Simulation summary

[rev-vdW-DF2] Ge1 O2 Sn1 [Imma, #74]: average volume per atom = 16.2 Å³/atom
[PBEsol] F2 S1 Zr1 [P4/mmm, #123]: average volume per atom = 21.0 Å³/atom
[PBEsol] YTaAg3Ga3 [P-4m2], +0.5% biaxial strain in the (110) plane: average volume per atom = 18.0 Å³/atom
[r2SCAN] MgCdHg2Te4 [Pmm2]: average volume per atom = 35.0 Å³/atom
[PET-OMat-S (machine-learned potential)] Al1 In1 P1 Sb1 [Pmm2, #25], external pressure of 1.5 GPa: average volume per atom = 21.9 Å³/atom
[PBEsol] CsAlO₂ (cesium aluminate) [Fd3̄m, #227]: average volume per atom = 16.7 Å³/atom; vs experiment: volume 16.60 Å³/atom (diffraction)
[PET-OMat-S (machine-learned potential)] Ca4 O5 Zn1 [I4/mmm, #139], -0.8% strain applied along the [001] axis: average volume per atom = 13.4 Å³/atom
[PBEsol] La2WSe6 [R-3], at 1.5 GPa: average volume per atom = 23.9 Å³/atom
[PBEsol] Pt1 S2 Sn1 Te2 [P2/m, #10], (001) plane strained biaxially by +0.75%: average volume per atom = 24.3 Å³/atom
[PBE] Al1 In3 N4 [R3m, #160]: average volume per atom = 14.6 Å³/atom
[PBE] Ni21 P6 Sn2 [Fm3̄m, #225]: average volume per atom = 11.8 Å³/atom
[PBEsol] SnCu [R-3m]: average volume per atom = 18.2 Å³/atom; vs experiment: SnCu (P63/mmc): volume 19.33 Å³/atom (diffraction)
[r2SCAN] Mg5 S6 Zn1 [Cmmm, #65]: average volume per atom = 17.3 Å³/atom
[PBE] SrCuO2 [Cmcm], -1% biaxial strain in the (001) plane: average volume per atom = 14.5 Å³/atom
[PBE] C1 Ge1 Si2 [Pmm2, #25]: average volume per atom = 15.8 Å³/atom
[PBE] ScAlO₃ (scandium aluminate) [C2/m, #12], (001) plane strained biaxially by +0.8%: average volume per atom = 11.6 Å³/atom; vs experiment: unstrained ScAlO3 (Pnma): volume 9.30 Å³/atom (diffraction)
[PBE+U] F2 Mn1 O3 Re1 [Cmcm, #63]: average volume per atom = 13.8 Å³/atom
[MACE-MPA-0 (machine-learned potential)] O4 Si1 Sn1 [Pmma, #51]: average volume per atom = 22.7 Å³/atom
[PBE+D3(BJ)] Hf1 S8 Sn3 [C2/m, #12], (100) plane strained biaxially by +1.5%: average volume per atom = 22.8 Å³/atom
[PBEsol] calcite-type gallium borate [R3̄c, #167], (0001) plane strained biaxially by +2.4%: average volume per atom = 8.9 Å³/atom; vs experiment: unstrained GaBO3 (R-3c): volume 8.53 Å³/atom (100 K, diffraction)
[PBE] Ge1 Si3 [Fmm2, #42], (100) plane strained biaxially by +2%: average volume per atom = 23.2 Å³/atom
[PBEsol] Ag1 Al2 Cu1 [P6̄m2, #187], (101̄0) plane strained biaxially by +1%: average volume per atom = 14.9 Å³/atom
[PBEsol] K4 P2 Zn1 [R3̄m, #166]: average volume per atom = 33.2 Å³/atom; vs experiment: volume 34.53 Å³/atom (diffraction)
[PBEsol] Al1 Ga3 N6 Sc2 [P3m1, #156]: average volume per atom = 9.8 Å³/atom